First-principles data

Calculations on NiWTi2 (Fm-3m) (uniaxial [001] strain of +1.5%, laterally clamped) with HSEsol+SOC yield a calculated band gap of 0.0 eV.
With HSE06, we obtain for RuScBa2O6 (Fm-3m) (remark: not the ground state; doubtful) a calculated band gap of 1.9 eV.
With MACE-MPA-0 (machine-learned potential), we obtain for AlGaBP3 (Imm2) a heat of formation of -0.3 eV/atom.
Calculations on AlRu3Ti4 (P4/mmm) with AM05 yield an atomic volume of 14 Å³/atom.
Calculations on CoP (I41md) with r2SCAN yield an atomic volume of 12 Å³/atom. Experimentally, CoP (Pnma) has a volume of 11.66 Å³/atom (diffraction).
Calculations on CoCu7 (Fm-3m) with PBEsol (remark: not the ground state) yield an elastic stiffness constant C44 of 98.63 GPa, a maximum site-projected spin moment of 1.017 Bohr magnetons, a Voigt-Reuss-Hill Poisson ratio ν_VRH of 0.337, a speed of sound (longitudinal, polycrystalline) of 5.235 km s⁻¹, a S-wave velocity of the polycrystalline material of 2.594 km s⁻¹ and a Debye temperature from elastic constants of 387.6 K.
With revPBE0+SOC, we obtain for MgHfF6 (R-3) (on the lattice of MgTiF6) a lowest optical-branch frequency at the BZ center (negative for an imaginary mode) of 73.85 cm⁻¹.
With MVS, we obtain for NaHBrI (Pm) an electron effective mass m* of 0.38 mₑ.
With r2SCAN, we obtain for SnPdTi (F-43m) (same cell size and shape as HfPdSn) a mean nearest-neighbour (NN) spacing of 2.736 Å and an avg. NN distance at the Ti site (4 neighbors) of 2.736 Å.
With PBEsol, we obtain for AlGa2InP4 (Cm) a heat of formation of -0.4 eV/atom.
With PBEsol, we obtain for BaSnO3 (R-3c) (on the lattice of PbSnO3) (remark: without LO-TO splitting) a maximum zone-center phonon frequency (no LO-TO splitting) of 792 cm⁻¹. As measured, BaSnO3 (cubic perovskite, Pm-3m) has a highest zone-centre phonon of 723 cm⁻¹ (single crystal, LO3 mode, flux-grown, far-IR spectroscopy).
With HISS+SOC, we obtain for AuCa2B (R3m) (same cell size and shape as Ca2IrB) a density of states within about 0.2 eV of the Fermi energy of 0.516 states/eV per atom.
Calculations on GaAl3P3As (Pmm2) with r2SCAN (remark: without LO-TO splitting) yield a maximum zone-center phonon frequency (no LO-TO splitting) of 446 cm⁻¹.
With HSE06, we obtain for In6PAs4Sb (P3m1) a calculated band gap of 0.0 eV.
With BEEF-vdW, we obtain for Ga3Pt3Zr2Hf (Amm2) a density of states within about 0.2 eV of the Fermi energy of 0.282 states/eV per atom.
With PET-OMAD-S (machine-learned potential), we obtain for GaSc2N3 (P2_1/m) a bulk modulus B0 of 208 GPa.